Simulation summary

Within PET-OMat-S (machine-learned potential), Co2NiIrAl4 (space group P4/mmm) (1 + 1 superlattice) is found to have an average volume per atom of 12.3 A^3/atom. TaVNb2N4 (space group Pmm2) ((1,1) superlattice) was studied in DFT-LDA, where its average volume per atom equals 9.9 A^3/atom. cubic BaSnO3 was studied in DFT (PBE), where its average volume per atom equals 14.5 A^3/atom. In the lab, it shows a volume of 13.87 Å³/atom (diffraction). ordered Zr0.5Ti0.5 (space group P-3m1) ((4,4) superlattice) was studied in PET-MAD-S 1.6 (machine-learned potential), where its average volume per atom equals 20.5 A^3/atom. Cd2Zn2SeTe3 (space group Pmm2) was studied in DFT (PBE), where its average volume per atom equals 31.1 A^3/atom. Within PBE+D3, ordered HgTe0.5Se0.5 (space group P3m1) ((1,1) superlattice) (remark: doubtful) is found to have an average volume per atom of 32.3 A^3/atom. Al3PAsSb (space group Cm) was studied in DFT (PBEsol), where its average volume per atom equals 24.0 A^3/atom. ordered SnS1.5Te0.5 (space group C2) was studied in r2SCAN meta-GGA, where its average volume per atom equals 32.3 A^3/atom.